| crystal | symmetry | case | experiment | theory | remark | result |
|---|---|---|---|---|---|---|
| rhombohedral KSmO₂ | R-3m | uniaxial strain ∥ [11-20]: +0.75% | - | r2SCAN | - | net magnetization 1.25 μ_B/atom |
| monoclinic Hf₄CN₃ | C2/c | - | - | optB88-vdW | doubtful: it includes the strain energy of another functional's geometry | E_f -1.87 eV atom⁻¹ |
| trigonal BaGeV₂O₈ | P-3m1 | - | - | r2SCAN | - | E_f -2.61 eV atom⁻¹ |
| tetragonal TiZrBi | P4/nmm | fixed ScZrBi cell | - | HSE06 | - | mean density of states in a window of roughly ±0.2 eV centred on E_F 0.896 states/eV per atom |
| tetragonal BaIn | I4/mmm | - | - | PET-OMat-S (machine-learned potential) | - | energy difference ΔE with respect to the P-1 phase -8.79 meV/atom |
| monoclinic ordered Ta₀.₈Nb₀.₂Se₂ | Cm | - | - | BEEF-vdW | - | mean density of states in a window of roughly ±0.4 eV centred on E_F 0.635 states/eV per atom |
| trigonal Mg₂Al₂Se₅ | P-3m1 | under 2 GPa | Mg2Al2Se5 (P-3m1) at ambient pressure: a = 3.88 Å | HSE06+D3 | - | unit-cell parameter a 3.819 Å; lattice constant c 15.70 Å; density 4.167 g cm⁻³; mean nearest-neighbor separation 2.432 Å; minimum first-shell coordination distance d_min of Se 2.269 Å; d_max from Se to its first coordination shell 2.704 Å |
| tetragonal K₂LaReN₄ | I-4 | - | - | r2SCAN | - | E_f -0.76 eV atom⁻¹ |
| rhombohedral MgRu₄Ga₃ | R-3m | - | - | r2SCAN | - | mean density of states in a window of roughly ±0.2 eV centred on E_F 0.981 states/eV per atom |
| Mn2B | I4/mcm | - | volume 9.29 Å³/atom (diffraction) | r2SCAN | - | volume 8.6 Å3/atom |
| tetragonal TiNi₂Al₅ | I4/mmm | - | - | EAM (force field) | doubtful: it relaxed to a cell whose proportions differ from the given one's by over 8%; without LO-TO splitting | ω_max(Γ) 297 cm⁻¹ |
| trigonal InGa₂N₂Sb | P3m1 | fixed InAl₂N₂Sb cell | - | LDA | - | mean density of states in a window of roughly ±0.2 eV centred on E_F 0.188 states/eV per atom |
| Sr2TeSe2 | I4/mmm | at 2 GPa | - | PBEsol | - | electron effective mass m* 0.30 m_e |
| Li8TeSe3O16 | P2 | - | - | PBEsol | - | volume 10.1 Å3/atom |
| monoclinic Na₂LaInSe₄ | P2/m | - | - | WC | - | directional harmonic mean hole mass ⟨1/m_h*⟩⁻¹ 0.299 m_e |
| cubic SrHfPb₂O₆ | F-43m | - | - | AM05 | doubtful | directional harmonic mean hole mass ⟨1/m_h*⟩⁻¹ 1.486 m_e |
| KB6 | Pm-3m | - | - | WC | - | calculated band-gap energy 0.00 eV |
| orthorhombic VWB₂ | Amm2 | - | - | r2SCAN | - | calculated band-gap energy 0.00 eV |
| monoclinic V₂Au | C2/m | under biaxial strain of +1% in the (100) plane | - | r2SCAN | - | unit-cell parameter a 9.277 Å; lattice parameter b 3.203 Å; lattice constant c 6.258 Å; density 11.22 g cm⁻³; mean nearest-neighbor separation 2.563 Å; minimum first-shell coordination distance d_min of V 2.477 Å |
| orthorhombic In₃B₂SbAs₄ | Imm2 | uniaxial strain ∥ [100]: -1.2% | - | PBEsol | doubtful | total energy per atom referenced to zero strain 0.766 meV/atom |
| tetragonal Fe₄Al₃ | I4/mmm | - | - | EAM (force field) | doubtful: it relaxed to a cell whose proportions differ from the given one's by over 8% | compression modulus 101 GPa |
| cubic ZnSe | Fm-3m | under 2 GPa | ZnSe (F-43m) at ambient pressure: band gap 2.8 eV (bulk) | HSE06 | - | calculated band-gap energy 0.00 eV |
| trigonal CdMg₇S₆Se₂ | P3m1 | - | - | r2SCAN | - | E_f -1.50 eV atom⁻¹ |
| tetragonal MgZrZn | P4/nmm | fixed MgZrAg cell | - | PET-OMat-S (machine-learned potential) | - | G_H 25.75 GPa; E_VRH 65.77 GPa; single-crystal elastic constant C11 78.26 GPa; single-crystal elastic constant C12 23.16 GPa; single-crystal elastic constant C13 44.83 GPa; single-crystal elastic constant C33 61.23 GPa |